* CrTiN2 (I41/amd), interstitial H: r2SCAN binding energy Eb of one inserted H atom -2.44 eV, V(host + one H atom) − V(host) 4.4 Å3, change in total magnetization of the cell upon insertion of one H atom -0.07 μB
* Ga2GeTe (P-4m2): r²SCAN+rVV10 bulk modulus B 56 GPa
* rhombohedral Sn₂MgCa₂Li₂Te₆ (R3m, #160): r2SCAN atomic volume 31 A^3/atom
* monoclinic Al₂Mn₄Bi₂PbCaO₁₆ (Pm, #6): r²SCAN+rVV10 largest atomic magnetic moment 2.45 μB, μ0M 0.00 T, energy advantage of parallel spin alignment over the best alternative arrangement -5 meV per magnetic atom
* Ca4Cu3Ga (Amm2): PBEsol ΔEf -0.2 eV per atom
* orthorhombic nickel trialuminide (NiAl₃) (Cmcm, #63): r2SCAN ΔEf -0.4 eV per atom; vs expt.: NiAl3 (ε, Pnma): formation enthalpy -152 kJ/mol (298 K)
* trigonal PuRbCl₆ (P3̄1c, #163): r²SCAN+U largest atomic magnetic moment 3.29 μB, μ0M 0.00 T, energy advantage of parallel spin alignment over the best alternative arrangement -1 meV per magnetic atom
* Yb4Ta6C9 (P2/m): r2SCAN atomic volume 13 A^3/atom
* orthorhombic VTa₂B₄ (Immm, #71), (114) facet: r2SCAN surface energy γ 3.1 J/m2
* Tc3Co (Pmm2), (010) surface: RPBE non-dissociative N₂ adsorption energy with the RPBE functional -0.36 eV
* orthorhombic Sn₄Pt (Ccce, #68), (010) facet: r2SCAN workfunction 4.2 eV; vs expt.: Sn4Pt (orthorhombic Sn4Pt, Ccce): work function 4.7 eV (film, (010) face, photoemission secondary electron cut-off)
* scandium orthoaluminate perovskite (Pnma, #62), (112) facet: r2SCAN ionization potential (IP) 6.8 eV
* orthorhombic PbNbTa₃B₄ (Immm, #71): r2SCAN crystallographic density Dx 12.20 g/cm3, energy relative to the most stable decomposition products 96 meV atom⁻¹, cohesive energy per atom 7.11 eV per atom, density of states at the Fermi level 0.32 per eV per atom
* orthorhombic In₂SbAs (P2₁2₁2₁, #19), (201) facet: r²SCAN+rVV10 surface energy γ 0.5 J/m2
* palmierite-type barium orthovanadate, neutral oxygen vacancy: r²SCAN+U change in net magnetic moment per vacancy 0.00 μB
* tetragonal Ag₂Yb₂Nd (P4/mbm, #127): r2SCAN ΔEf -0.3 eV per atom